First-principles data

Task: estimate the HSE06@PBE result for a (11-20)-oriented surface of GaInS3 in R3c, no. 161 (12.7 Å film) (remark: doubtful: the cells may differ in a second way, such as a distortion that only some of them made, so their differences needn't come from the stated change).
Answer: calculated band-gap energy 2.41 eV
Experimentally, bulk GaInS3 (P61) has a band gap of 2.73 eV (imaging spectroscopic ellipsometry).

Q: What does DFT (PBEsol) give for a (010)-oriented surface of Si2CGe in Cm, no. 8 (6.9 Å film) (remark: doubtful: the gap is so narrow that the bands may be crossed or inverted)?
A: The calculated band-gap energy is 0.05 eV.

Task: estimate the DFT (PBE) result for a (11-20)-oriented surface of In2PSb in P3m1, no. 156 (6.7 Å film).
Answer: calculated band-gap energy 0.73 eV

Q: What does DFT (PBE) give for a (110)-oriented surface of mercury(II) telluride in F-43m, no. 216 (9.4 Å film)?
A: The calculated band-gap energy is 0.66 eV.
Experiment gives bulk HgTe (F-43m) a band gap of 0.0 eV (300 K).

Q: What does HSE06@PBE give for SnZnMgSiN4 in I-4, no. 82?
A: The calculated band-gap energy is 2.88 eV.

Task: estimate the PBEsol+D3 result for CuInTe2 in I-42d.
Answer: calculated band-gap energy 0.21 eV
As measured, it has a band gap of 0.95 eV.

Q: What does HSE06@PBE give for a (110)-oriented surface of cesium strontium chloride in Cmcm, no. 63 (4.1 Å film)?
A: The calculated band-gap energy is 5.46 eV.

Task: estimate the HSE06@PBE result for a (010)-oriented surface of Mg3Se2S in Cmc2_1, no. 36 (7.2 Å film).
Answer: calculated band-gap energy 3.84 eV